DFT results

Within HSE06, Se2Te5Zn7 in Cm, no. 8 is found to have a calculated maximum bandgap in the neighbourhood of the Fermi energy of 1.530 eV and a calculated electronic gap between occupied and empty levels of 1.530 eV.
Neutral V_{Sr} in CaMgPSbSr in Cmc21, no. 36 (30-atom cell) was studied in r²SCAN (remark: doubtful: the result may have an error that comes from the set-up or the analysis), where its mean outward displacement of first-shell atoms from the defect site equals 0.020 Å.
Within RS-DDH, neutral Ir_{i} in F6Fr3Ir in Fm-3m, no. 225 (30-atom cell) (remark: doubtful) is found to have a calculated maximum bandgap in the neighbourhood of the Fermi energy of 3.790 eV.
Within r²SCAN+SOC, Au_{Pt} (9-fold site) in HfNiPt2Si4 in Pm, no. 6 (1 in 8) is found to have a DOS within ~0.4 eV of E_F of 0.340 states/eV per atom.
In_{Zn} (site 1 of 2) in beta-zinc diphosphide in P21/c, no. 14 (1 in 8) was studied in HSE06, where its calculated maximum bandgap in the neighbourhood of the Fermi energy equals 1.254 eV and its calculated electronic gap between occupied and empty levels equals 0.000 eV. As measured, undoped ZnP2 (beta, monoclinic, P21/c) has a band gap of 1.6 eV (exciton optical spectroscopy).
Within HSE12s, a neutral O vacancy (site 1 of 2) in SrYCr2O8 in I-4m2 (36-atom cell) is found to have a total magnetic moment per cell of 5 μB and a max. atomic spin moment m_s of 1.674 μB.
Neutral V_{Fe} (site 2 of 4) in CoFe5Ge6 in P2/m, no. 10 (24-atom cell) was studied in HSE06, where its DOS within ~0.4 eV of E_F equals 0.316 states/eV per atom, its spin polarisation near the Fermi level equals -2.60 %, its total magnetic moment per cell equals 26.08 μB and its max. atomic spin moment m_s equals 2.980 μB.
Within r²SCAN-L, Pd6Sb3Y2 in P-62m, no. 189 is found to have a DOS within ~0.4 eV of E_F of 0.443 states/eV per atom.
Neutral V_{Te} (next to 3 Ge) in trigonal Bi2Ge2Te5 (36-atom cell, from the pure elements) was studied in MS2 (remark: doubtful: it includes the strain energy of another functional's geometry), where its formation energy equals 1.96 eV.
Neutral S_{Te} (site 2 of 3) in ordered InTe0.375Se0.5S0.125 in P3m1, no. 156 (48-atom cell, from the pure elements) was studied in MACE-MPA-0 (machine-learned potential) (remark: doubtful: it includes the strain energy of another functional's geometry), where its formation energy equals -0.60 eV.
Co substituting for Ti in TiO2-II in Pbcn (12.5% Co) was studied in HSE12 (remark: doubtful), where its calculated maximum bandgap in the neighbourhood of the Fermi energy equals 1.955 eV. As measured, TiO2 (Pbcn) has a band gap of 3.18 eV (powder, nanostructure, valence-loss EELS and UV-VIS diffuse reflectance).
Neutral V_{Ag} (site 1 of 2) in Ag2Ba4O in P21/m, no. 11 (28-atom cell, from the pure elements) was studied in HSE06 (remark: doubtful: it includes the strain energy of another functional's geometry), where its formation energy equals 0.41 eV.
Al substituting for Si in Cu2SiSSe2 in Cmc21 (1 in 6) was studied in SOGGA11, where its substitution energy E_sub equals -1.56 eV.
Within vdW-DF2, the (110) surface of TiFeIrGa in F-43m (8.4 Å film) is found to have a DOS within ~0.2 eV of E_F of 0.677 states/eV per atom, a spin polarisation near the Fermi level of -38.07 % and a max. atomic spin moment m_s of 1.689 μB.
Within MACE-MPA-0 (machine-learned potential), ordered ZnGeTe0.5Se0.5 in Pm, no. 6 (remark: doubtful: it relaxed to a cell whose proportions differ from the given one's by over 8%) is found to have an alloy formation enthalpy from the P3m1 parent compounds ZnGeTe and ZnGeSe of -4.012 meV/atom.
Within r²SCAN, neutral V_{Ge} (site 4 of 6) in ordered Sn0.4375Ge0.375Si0.1875 in Pm, no. 6 (32-atom cell) is found to have a calculated electronic gap between occupied and empty levels of 0.000 eV.